r²SCAN+D3 predicts that 9R-barium ruthenium trioxide has a spin moment of Ru of 0.86 μB.
In experiments on Tc (P63/mmc), the volume is 14.30 Å³/atom (diffraction). HSE06+D3 gives hcp technetium (No. 194) a volume of 13.5 Å³ per atom.
r²SCAN+rVV10 gives diiron arsenide (No. 129) an elastic constant C33 of 208 GPa, an elastic constant C44 of 19.2 GPa and an elastic constant C66 of 54.7 GPa.
Measurements on MnSe2 (Pa-3) find a volume of 22.02 Å³/atom (diffraction). r²SCANh gives pyrite-type manganese diselenide a volume of 22.2 Å³ per atom.
B3LYP predicts that lithium yttrium tetrafluoride (No. 88) (remark: the highest of several in any direction) has a LO phonon at Γ of 567 cm⁻¹.
In experiments on KTaO3 (Pm-3m), the highest zone-centre phonon is 838 cm⁻¹ (cubic perovskite, 232 K, infrared reflectance). hybrid DFT (HSE06) predicts that KTaO3 (Pm-3m) (remark: without LO-TO splitting) has a top optical phonon of 528 cm⁻¹.
revTPSS predicts that NaCeP2Se6 (P21/c) has a calculated band gap of 0.42 eV.
r²SCANh predicts that Sc3CrO6 (No. 148) has an energy of formation of -3.56 eV per atom.
Experimentally, Ba6SbB3S12 (P21/c) has a volume of 25.59 Å³/atom (293 K, diffraction). DFT-PBEsol predicts that Ba6SbB3S12 (No. 14) has a volume of 24.6 Å³ per atom.
As measured, TiOBr (Pmmn) has a volume of 18.77 Å³/atom (diffraction). MS2 predicts that titanium(III) oxybromide (No. 59) has a volume of 19.9 Å³ per atom.
PBE0 predicts that rhombohedral trinickel disulphide has a spin moment of Ni of 0.00 μB.
Experimentally, BaMgF4 (Cmc21) has a bulk modulus of 60.65 GPa (orthorhombic, 293 K, adiabatic, Hill average of single-crystal constants, ultrasonic pulse). AM05, Reuss's bound, as under hydrostatic pressure predicts that barium magnesium tetrafluoride (No. 36) has a bulk modulus of 55 GPa.
r²SCAN+D4 predicts that orthorhombic europium manganite has a net moment of 0.57 μB per atom.
In the lab, Tl3PS4 (Pnma) shows a band gap of 2.0 eV (from S K emission and absorption edges, error 0.2 eV, X-ray emission and absorption). HSEsol gives thallium tetrathiophosphate (No. 62) a calculated least direct gap of 2.64 eV.
hybrid DFT (HSE06) gives lanthanum calcium oxoborate (No. 8) an elastic constant C33 of 159 GPa, an elastic constant C44 of 34.3 GPa and an elastic constant C66 of 44.7 GPa.
Experimentally, FeTiO3 (R-3) has a formation enthalpy of -295.55 kcal/mol (298 K). LAK predicts that ilmenite iron titanium trioxide (No. 148) has an energy of formation of -2.60 eV per atom.
PBE+U predicts that Fe2B2O5 (P-1) has a spin moment of Fe of 3.40 μB.
As measured, Ni3(BO3)2 (Pnnm) has a = 4.459, b = 5.396, c = 8.297 Å (diffraction, on the paper's own axes). B3LYP predicts that kotoite-type trinickel diborate has a lattice constant a of 4.486 Å, a lattice constant b of 5.483 Å and a lattice constant c of 8.377 Å.
Experiment gives FeCr2O4 (Fd-3m) a bulk modulus of 203.3 GPa (chromite, spinel, single crystal, 298 K, adiabatic). rev-vdW-DF2 predicts that spinel ferrous chromite has a bulk modulus of 186 GPa.
In experiments on FeSe2 (Pnnm), the band gap is 0.9 eV. HSEsol predicts that orthorhombic iron diselenide has a calculated band gap of 1.85 eV.
Measurements on GeS2 (phase not stated) find a formation enthalpy of -125.4 kJ/mol (298 K). DFT (r2SCAN) gives orthorhombic GeS2 (Fdd2) an energy of formation of -0.40 eV per atom.
vdW-DF-cx predicts that manganese germanium phosphide (No. 122) has an energy of formation of -0.05 eV per atom.
B3LYP predicts that chromium monosilicide (No. 198) has a net moment of 0.26 μB per atom.
Experimentally, TiSe2 (P-3m1) has a = 3.535, c = 6.004 Å (octahedral). vdW-DF3-opt2 gives 1T-titanium(IV) selenide a lattice constant a of 3.511 Å and a lattice constant c of 5.966 Å.